| crystal | symmetry | case | method | result | measured |
|---|---|---|---|---|---|
| Sr16Hf15TeO48 | P1 | compare: mixture | RPBE against the same mixture relaxed again | RPBE reaction energy for formation from the competing phases 21 meV/atom | - |
| tetragonal lanthanum vanadate (LaVO₄) | I4₁/a, No. 88 | - | r2SCAN | incompressibility 135 GPa | LaVO4 (P21/c): bulk modulus = 106 GPa (equation of state) |
| monoclinic YBi₂ScO₈ | P2/c, No. 13 | - | HSE06 | theoretical smallest direct band-gap energy Eg,dir 2.36 eV; theoretical band gap including spin-orbit coupling 2.40 eV | - |
| hexagonal YNb₃O₆ | P6₃/mcm, No. 193 | - | r2SCAN | formation enthalpy -3.0 eV per atom | - |
| orthorhombic CeCoC₂ | Amm2, No. 38 | - | r2SCAN | density 7.27 g/cm³; E_hull (compound itself excluded from the hull) 10 meV/atom; E_coh per atom 6.30 eV per atom; total DOS at the Fermi energy 0.33 per eV per atom | - |
| monoclinic Ti₃WC₄ | C2/m, No. 12 | - | r2SCAN | density 7.69 g/cm³; E_hull (compound itself excluded from the hull) 20 meV/atom; E_coh per atom 7.35 eV per atom; total DOS at the Fermi energy 0.29 per eV per atom | - |
| tetragonal Sc₅InN₅ | P4/mmm, No. 123 | - | r2SCAN | incompressibility 128 GPa | - |
| tetragonal Ta₂Co₃IrGa₂ | P4̄m2, No. 115 | - | r2SCAN | magnetic moment 0.5 μ_B/atom | - |